At the PBE level, PtTe2 (space group P-3m1) (-1% biaxial strain in the (10-10) plane) shows a computed bandgap of 0.00 eV. When PtTe2 (1T monolayer, P-3m1) is measured, the band gap is 0.51 eV (monolayer, film, scanning tunneling spectroscopy).
At the PET-MAD-S 1.6 (machine-learned potential) level, Cd2SeTe (space group R-3m) (+3% shear strain between [1-100] and [0001]) shows a strain energy per atom of 2.175 meV per atom and a shear stress of 0.910 GPa.
According to LDA, MnRu₃Pt₂Pd₂ (space group Pmmm, #47) (remark: not the ground state) has a net spin moment of 0.12 μ_B/atom.
According to B3LYP, HgBi₂TiO₆ (space group P4mm, #99) has a computed bandgap of 3.43 eV.
At the PBEsol level, SnSi₁₁ (space group P4̄m2, #115) (biaxial ε∥ = +1%, (001) plane) shows a lowest zone-center optical phonon frequency (negative if imaginary) of 63.29 cm⁻¹.
According to PBEsol, AlGaHfMoO8 (space group Cm) (+2.4% biaxial strain in the (010) plane) (remark: doubtful) has a mh* (harmonic average over directions) of 6.003 m0.
At the LDA (VWN) level, Co₂NiPt₃ (space group P3̄m1, #164) shows a DOS within ~0.2 eV of EF of 1.678 states/eV per atom, a degree of spin polarisation around EF of -62.62 % and a largest atomic spin magnetic moment of 1.935 μ_B.
According to PET-OMat-S (machine-learned potential), LiBiCl₆ (space group R3̄, #148) (uniaxial [0001] strain of -1%) has a lowest zone-center optical phonon frequency (negative if imaginary) of 26.56 cm⁻¹.